r2SCAN+D3(BJ) run on LiI [P-3m1, No. 164], uniaxially strained by -1% along [1-100] (remark: without LO-TO splitting) finished: top zone-centre optical mode = 300 cm^-1 [measured: LiI (Fm-3m): highest zone-centre phonon = 144 cm⁻¹ (film, far-infrared transmission)]
PBEsol run on Ta2SiGe3 [P3m1, No. 156] (remark: without LO-TO splitting) finished: top zone-centre optical mode = 357 cm^-1
HSE12s run on Mg2YPd3 [P4/mmm, No. 123] (remark: without LO-TO splitting) finished: top zone-centre optical mode = 272 cm^-1
MACE-MPA-0 (machine-learned potential) run on Ti3MoIr2 [Cmmm, No. 65], +1% equibiaxial strain in (001) (remark: without LO-TO splitting) finished: top zone-centre optical mode = 239 cm^-1
r2SCAN run on YAl3N4 [R3m, No. 160] (remark: without LO-TO splitting) finished: top zone-centre optical mode = 835 cm^-1
LDA run on GePb2C2Sn [I-4m2, No. 119] (remark: without LO-TO splitting) finished: top zone-centre optical mode = 556 cm^-1
rVV10 run on La2InSbTe6 [Cm, No. 8] (remark: without LO-TO splitting) finished: top zone-centre optical mode = 160 cm^-1
vdW-DF run on Cs2Ag2SeTe [P4mm, No. 99] (remark: without LO-TO splitting) finished: top zone-centre optical mode = 112 cm^-1